Simulation summary

- Ir$_{3}$Sc$_{4}$ (R$\bar{3}$m): DFT (r2SCAN) incompressibility 137 GPa
- AlSc$_{4}$Mg$_{3}$ (P4/mmm): hybrid DFT (HSE06) incompressibility 58 GPa
- CdPd$_{3}$ (Pm$\bar{3}$m): DFT (PBEsol) incompressibility 169 GPa
- ε-indium monoselenide (P$\bar{6}$m2): r²SCAN+D3(BJ) incompressibility 27 GPa [measured: InSe (R3m): bulk modulus = 34.6 GPa (the Reuss average, a lower bound, from the elastic constants)]
- NbCo4Pt (F-43m): DFT (LDA) incompressibility 272 GPa
- PtBr$_{2}$ (platinum(II) bromide) (Pa$\bar{3}$), at the lattice parameters of PdBr$_{2}$: DFT (LDA) incompressibility 108 GPa
- CaB$_{6}$ (calcium hexaboride) (Pm$\bar{3}$m): PET-OMat-S (machine-learned potential) incompressibility 134 GPa [measured: bulk modulus = 170 GPa (powder, synchrotron XRD in a diamond anvil cell at room temperature)]
- AuSr$_{2}$AsO$_{6}$ (C2/m): DFT (PBEsol) incompressibility 124 GPa
- InAlW$_{2}$S$_{8}$ (Cm): PET-OMAD-S (machine-learned potential) incompressibility 55 GPa
- In$_{4}$Hg$_{3}$CdLa$_{4}$Mg$_{4}$ (P$\bar{4}$3m): DFT (PBEsol) incompressibility 55 GPa
- PrSeCl (P4/nmm): DFT (r2SCAN) incompressibility 66 GPa
- W4Mo3 (R-3m): DFT (PBEsol) incompressibility 306 GPa
- Al$_{2}$Nb$_{5}$C$_{2}$N (R$\bar{3}$m): PET-OMat-S (machine-learned potential) incompressibility 183 GPa
- Al$_{4}$Ta$_{2}$Sc (I4/mmm): PET-MAD-S 1.6 (machine-learned potential) incompressibility 117 GPa
- BaGeV$_{2}$O$_{8}$ (P$\bar{3}$m1): CHGNet 0.3.0 (machine-learned potential) incompressibility 60 GPa
- Ga$_{2}$Cd (I4/mmm): DFT (PBEsol) incompressibility 59 GPa
- FeLa$_{2}$Ba (R$\bar{3}$m): DFT (PBEsol) incompressibility 20 GPa
- Ag7Cu (C2/m): DFT (r2SCAN) incompressibility 108 GPa
- Mn$_{2}$Hf$_{2}$N (Cmmm): DFT (PBEsol) incompressibility 172 GPa
- BaLiTeF (P4/nmm): PET-MAD-S 1.6+D3(BJ) (machine-learned potential) incompressibility 40 GPa
- Sc$_{2}$YSiC (P4/mmm): MACE-MPA-0 (machine-learned potential) incompressibility 97 GPa
- MnCo3 (P-6m2): PET-OMat-S (machine-learned potential) incompressibility 72 GPa
- Rb2CaCl2Br2 (I4/mmm): SevenNet-l3i5 (machine-learned potential) incompressibility 17 GPa
- SnHgAg$_{2}$S$_{4}$ (Ama2): SevenNet-l3i5 (machine-learned potential) incompressibility 49 GPa